Calculated properties

* SnMgSb₂ (R3m): DFT (r2SCAN) crystal density 4.611 g/cm3, average nearest-neighbor distance 2.793 angstrom, lattice parameter along the a axis 4.637 angstrom, unit-cell parameter c 22.43 angstrom, Sb-site bond length averaged over the 4 nearest neighbours 2.840 angstrom
* FeNi (Pmmm): DFT-PBEsol crystal density 8.835 g/cm3, average nearest-neighbor distance 2.469 angstrom [experiment: FeNi (tetrataenite, P4/mmm): density = 8.275 g/cm³ (calculated from cell)]
* Cd₂SrAs₂ (P3̄m1): DFT-PBEsol crystal density 6.109 g/cm3, average nearest-neighbor distance 2.798 angstrom, lattice parameter along the a axis 4.443 angstrom, unit-cell parameter c 7.349 angstrom, Sr-site bond length averaged over the 6 nearest neighbours 3.151 angstrom [experiment: a = 4.46, c = 7.42 Å]
* rock salt MgSe: DFT-PBE crystal density 4.113 g/cm3, average nearest-neighbor distance 2.752 angstrom, lattice parameter along the a axis 5.504 angstrom, Mg-site bond length averaged over the 6 nearest neighbours 2.752 angstrom [experiment: density = 4.2 g/cm³ (rock salt), a = 5.462 Å (rock salt)]
* SiC (P6̄m2): DFT-PBEsol crystal density 3.701 g/cm3, average nearest-neighbor distance 2.084 angstrom, lattice parameter along the a axis 2.844 angstrom, unit-cell parameter c 2.568 angstrom, shortest Si nearest-neighbor distance 2.084 angstrom [experiment: SiC (phase not stated): density = 3.2 g/cm³ (fibre)]
* cubic SrVO3 (Pm-3m), spins alternating (001) planes: DFT-PBE crystal density 5.367 g/cm3, average nearest-neighbor distance 2.091 angstrom
* TaSbS5 (I4mm): DFT-PBEsol crystal density 3.360 g/cm3, average nearest-neighbor distance 2.352 angstrom, lattice parameter along the a axis 6.058 angstrom, unit-cell parameter c 12.47 angstrom, Sb-site bond length averaged over the 5 nearest neighbours 2.891 angstrom
* ordered WSe₁.₅Te₀.₅ (P2₁/m): PBE+D3(BJ) crystal density 9.615 g/cm3, average nearest-neighbor distance 2.568 angstrom, lattice parameter along the a axis 5.766 angstrom, lattice constant b 3.335 angstrom, unit-cell parameter c 13.15 angstrom, β (conventional cell) 90.76 degrees
* Ti₅HfN₆ (P6̄m2): DFT (r2SCAN) crystal density 7.028 g/cm3, average nearest-neighbor distance 2.141 angstrom, lattice parameter along the a axis 2.971 angstrom, unit-cell parameter c 15.51 angstrom, Ti-site bond length averaged over the 6 nearest neighbours 2.138 angstrom
* NiSb (F4̄3m): DFT-PBE crystal density 6.474 g/cm3, average nearest-neighbor distance 2.468 angstrom, lattice parameter along the a axis 5.699 angstrom, shortest Ni nearest-neighbor distance 2.468 angstrom [experiment: NiSb (breithauptite, P63/mmc): density = 8.23 g/cm³ (specific gravity)]
* B₄N₃Sb (Pmm2): PBE+D3(BJ) crystal density 3.220 g/cm3, average nearest-neighbor distance 1.490 angstrom, lattice parameter along the a axis 2.659 angstrom, lattice constant b 6.537 angstrom, unit-cell parameter c 6.141 angstrom, Sb-site bond length averaged over the 3 nearest neighbours 2.247 angstrom
* TiWCu2 (P4/mmm): DFT-PBEsol crystal density 10.95 g/cm3, average nearest-neighbor distance 2.677 angstrom, lattice parameter along the a axis 2.684 angstrom, unit-cell parameter c 7.553 angstrom, Cu-site bond length averaged over the 13 nearest neighbours 2.764 angstrom
* ordered Hg₀.₇₅Zn₀.₂₅S₀.₂₅Se₀.₇₅ (R3m): DFT-PBE crystal density 6.999 g/cm3, average nearest-neighbor distance 2.517 angstrom, lattice parameter along the a axis 8.576 angstrom, unit-cell parameter c 10.46 angstrom, Hg-site bond length averaged over the 4 nearest neighbours 2.677 angstrom
* ordered In₀.₅Ga₀.₅Sb₀.₅As₀.₅ (R3m): DFT-PBE crystal density 5.290 g/cm3, average nearest-neighbor distance 2.616 angstrom, lattice parameter along the a axis 4.386 angstrom, unit-cell parameter c 43.11 angstrom, Sb-site bond length averaged over the 4 nearest neighbours 2.765 angstrom
* Bi₂Sb₂P₃Cl₃ (Cm): DFT-PBEsol crystal density 5.021 g/cm3, average nearest-neighbor distance 2.517 angstrom, lattice parameter along the a axis 20.97 angstrom, lattice constant b 3.780 angstrom, unit-cell parameter c 7.274 angstrom, β (conventional cell) 99.03 degrees
* In2Ga5N2Sb5 (Cm): DFT-PBEsol crystal density 6.654 g/cm3, average nearest-neighbor distance 2.418 angstrom, lattice parameter along the a axis 18.70 angstrom, lattice constant b 3.035 angstrom, unit-cell parameter c 11.13 angstrom, β (conventional cell) 106.2 degrees
* HgCdSSe (Pmm2): DFT-PBE crystal density 6.198 g/cm3, average nearest-neighbor distance 2.615 angstrom, lattice parameter along the a axis 4.315 angstrom, lattice constant b 4.322 angstrom, unit-cell parameter c 6.093 angstrom, Hg-site bond length averaged over the 4 nearest neighbours 2.655 angstrom
* Pb₂Na₅O₆ (P3̄1m): DFT-PBE crystal density 4.873 g/cm3, average nearest-neighbor distance 2.205 angstrom, lattice parameter along the a axis 6.152 angstrom, unit-cell parameter c 6.502 angstrom, average distance from the Na site to its first coordination shell 2.217 angstrom
* HgBe₃O₄ (Amm2): DFT-PBE crystal density 5.980 g/cm3, average nearest-neighbor distance 1.672 angstrom, lattice parameter along the a axis 2.804 angstrom, lattice constant b 7.101 angstrom, unit-cell parameter c 8.133 angstrom, Hg-site bond length averaged over the 4 nearest neighbours 2.222 angstrom
* L11 CuPt: DFT (r2SCAN) crystal density 15.74 g/cm3, average nearest-neighbor distance 2.650 angstrom, lattice parameter along the a axis 2.716 angstrom, unit-cell parameter c 12.82 angstrom, shortest Pt nearest-neighbor distance 2.650 angstrom [experiment: a = 2.7, c = 12.9 Å (L1_1 (rhombohedral, ordered)); CuPt (hongshiite, R-3m): density = 15.63 g/cm³]
* W₂LaLiSe₈ (I4̄): DFT-PBEsol crystal density 6.019 g/cm3, average nearest-neighbor distance 2.440 angstrom, lattice parameter along the a axis 6.385 angstrom, unit-cell parameter c 15.50 angstrom, average distance from the Se site to its first coordination shell 2.325 angstrom
* Na₆CS (P6̄m2): DFT-PBEsol crystal density 1.786 g/cm3, average nearest-neighbor distance 2.643 angstrom, lattice parameter along the a axis 4.777 angstrom, unit-cell parameter c 8.563 angstrom, S-site bond length averaged over the 11 nearest neighbours 3.077 angstrom
* ordered BeS₀.₈Se₀.₂ (I4̄m2): DFT-PBEsol crystal density 2.849 g/cm3, average nearest-neighbor distance 2.113 angstrom, lattice parameter along the a axis 3.466 angstrom, unit-cell parameter c 24.48 angstrom, Be-site bond length averaged over the 4 nearest neighbours 2.122 angstrom
* WS₃ (P6/mmm): PBE+D3(BJ) crystal density 4.243 g/cm3, average nearest-neighbor distance 2.330 angstrom, lattice parameter along the a axis 9.040 angstrom, unit-cell parameter c 4.646 angstrom, shortest W nearest-neighbor distance 2.323 angstrom
* NaCl-type GdN, biaxial ε∥ = -1%, (110) plane: DFT-PBE crystal density 9.318 g/cm3, average nearest-neighbor distance 2.467 angstrom, shortest bond length from Gd to its first coordination sphere 2.467 angstrom, longest center-to-vertex distance in the Gd coordination polyhedron 2.487 angstrom, lattice strain perpendicular to the (110) planes 0.569 % [experiment: unstrained GdN (cubic, Fm-3m): density = 9.1 g/cm³ (298 K)]
* NbTiSr₂O₆ (P4/mmm): DFT-PBEsol crystal density 5.510 g/cm3, average nearest-neighbor distance 2.124 angstrom, lattice parameter along the a axis 3.959 angstrom, unit-cell parameter c 7.923 angstrom, Nb-site bond length averaged over the 6 nearest neighbours 1.983 angstrom
* InBiSTe₂ (R3m): r2SCAN+D3(BJ) crystal density 6.835 g/cm3, average nearest-neighbor distance 2.909 angstrom, lattice parameter along the a axis 4.146 angstrom, unit-cell parameter c 59.85 angstrom, In-site bond length averaged over the 6 nearest neighbours 2.830 angstrom
* Ga₄Mn (Im3̄m), biaxial ε∥ = -1.2%, (001) plane: DFT-PBEsol crystal density 6.638 g/cm3, average nearest-neighbor distance 2.385 angstrom, shortest bond length from Mn to its first coordination sphere 2.385 angstrom, longest center-to-vertex distance in the Mn coordination polyhedron 2.385 angstrom, lattice strain perpendicular to the (001) planes 0.884 %
* VHf (P6̄m2): DFT-PBE crystal density 10.19 g/cm3, average nearest-neighbor distance 2.868 angstrom, lattice parameter along the a axis 3.105 angstrom, unit-cell parameter c 4.478 angstrom, V-site bond length averaged over the 12 nearest neighbours 2.987 angstrom
* Sr3Nb2HfO9 (P-3m1): DFT-PBEsol crystal density 6.457 g/cm3, average nearest-neighbor distance 2.180 angstrom, lattice parameter along the a axis 5.724 angstrom, unit-cell parameter c 6.991 angstrom, Hf-site bond length averaged over the 6 nearest neighbours 2.049 angstrom
* α-AlF₃ (R3̄c): DFT-PBE crystal density 3.004 g/cm3, average nearest-neighbor distance 1.823 angstrom, unit-cell parameter c 12.61 angstrom, shortest Al nearest-neighbor distance 1.823 angstrom [experiment: density = 3.07 g/cm³ (288 to 298 K), a = 4.925, c = 12.448 Å (VF3 type)]
* BiAsSe₂Te (R3m): PBE+D3(BJ) crystal density 7.091 g/cm3, average nearest-neighbor distance 2.849 angstrom, lattice parameter along the a axis 4.051 angstrom, unit-cell parameter c 28.14 angstrom, As-site bond length averaged over the 6 nearest neighbours 2.847 angstrom